DFT results

At the HSE06+D3(BJ) level, ScSbSe3 (Cm) shows a theoretical band gap of 1.28 eV.
According to LDA (VWN), the (110) surface of cubic BaF2 (Fm-3m) (6.5 Å film) has a theoretical band gap of 5.60 eV. Measurements on bulk BaF2 (cubic fluorite, Fm-3m) find a band gap of 11.0 eV.
At the r²SCAN level, K2Rh2Se3S (Cm) shows a theoretical band gap of 1.13 eV.
According to PBEsol+DMFT, a (101)-oriented film of TiHg (about 14 Å thick) has a theoretical band gap of 0.00 eV.
At the r²SCAN level, Rb2CdZn2O4 (C2/m) shows a theoretical band gap of 1.68 eV.
At the HSE level, the (010) surface of K2PbSn2Se4 (C2/m) (8.3 Å film) shows a theoretical band gap of 1.95 eV.
According to HSE, the (010) surface of V3Al (Cmmm) (4.2 Å film) has a theoretical band gap of 0.00 eV. Experiment gives bulk V3Al (A15, Pm-3n) a band gap of 0 eV (a metal, no gap).
At the HSE12+SOC level, BeHg3S2Te2 (Cm) (remark: doubtful: the k-mesh, or the interpolation on it, may be too coarse) shows a theoretical band gap of 0.38 eV.
At the HSE12s level, SnGeTe2 (R3m) shows a theoretical band gap of 0.20 eV.
According to PBEsol+DMFT, the (10-10) surface of TiNb2C (P63/mmc) (5.3 Å film) has a theoretical band gap of 0.00 eV.
According to DFT-LDA, LuPO4 (P4/nbm) has a theoretical band gap of 4.25 eV. When LuPO4 (I41/amd) is measured, the band gap is 8.3 eV.
At the HSE level, the (11-20) surface of SrTiF6 (R-3m) (10.7 Å film) shows a theoretical band gap of 6.48 eV.
According to HSE, the (100) surface of Mg4ScSe5 (I4/mmm) (7.7 Å film) has a theoretical band gap of 0.00 eV.
According to HSE, the (001) surface of PuSi (Pnma) (11.2 Å film) has a theoretical band gap of 0.00 eV.
At the GGA-PBEsol level, the (010) surface of Sc3AsSe2 (C2/m) (11.5 Å film) shows a theoretical band gap of 0.00 eV.
At the HSEsol level, the (001) surface of ε-Cu3Sn (Pmmn) (14.3 Å film) shows a theoretical band gap of 0.00 eV. When bulk Cu3Sn (phase not stated) is measured, the band gap is 0 eV (a metal, no gap).
According to HLE17, YScIr (P-62m) has a theoretical band gap of 0.00 eV.
At the TASK level, GaSi3C3N (Pm) shows a theoretical band gap of 3.59 eV.
According to GGA-PBEsol, CoPd4Pt4 (Cm) has a theoretical band gap of 0.00 eV.
According to r²SCAN+SOC, the (11-20) surface of TiVMo2N4 (P-6m2) (4.2 Å film) has a theoretical band gap of 0.00 eV.
At the r²SCAN0 level, RbKCdSi (Amm2) shows a theoretical band gap of 1.15 eV.
According to CAM-B3LYP, Li4OCl2 (I4/mmm) has a theoretical band gap of 9.98 eV.
At the HSE level, the (11-20) surface of TiIrGe (P-6m2) (6.4 Å film) shows a theoretical band gap of 0.00 eV. Experiment gives bulk TiIrGe (Pnma) a band gap of 0 eV (a metal, no gap).
According to HSEsol, GaAl3BAs5 (R3m) has a theoretical band gap of 0.86 eV.
At the GGA-PBEsol level, the (010) surface of Pd2AsTe (P21/c) (16.1 Å film) shows a theoretical band gap of 0.00 eV.
According to r²SCAN+rVV10, a 2D slab of ThOPo (P4/nmm) (2 layers) has a theoretical band gap of 0.93 eV.
At the GGA-PBEsol level, Rh4Al (I4/m) shows a theoretical band gap of 0.00 eV.
At the HSE level, the (100) surface of V4Rh5 (I4/mmm) (8.0 Å film) shows a theoretical band gap of 0.00 eV.
At the GGA-PBEsol level, MoN2 (P-6m2) shows a theoretical band gap of 1.00 eV.
According to SG4, Pt2Si3 (P63/mmc) has a theoretical band gap of 0.00 eV.
At the evGW0@PBEsol level, Bi3SbO2S4 (Cm) shows a theoretical band gap of 1.88 eV.
According to HSE, the (001) surface of ZrNiGe (P4/nmm) (12.8 Å film) has a theoretical band gap of 0.00 eV.